trigonal lithium metaniobate / PET-OMat-S (machine-learned potential) / volume 11 Å³/atom [experiment: volume = 10.61 Å³/atom (293 K, diffraction)]
rutile GeO2 (P42/mnm) / PET-OMat-S+D3(BJ) (machine-learned potential) / volume 10 Å³/atom [experiment: volume = 9.26 Å³/atom (diffraction)]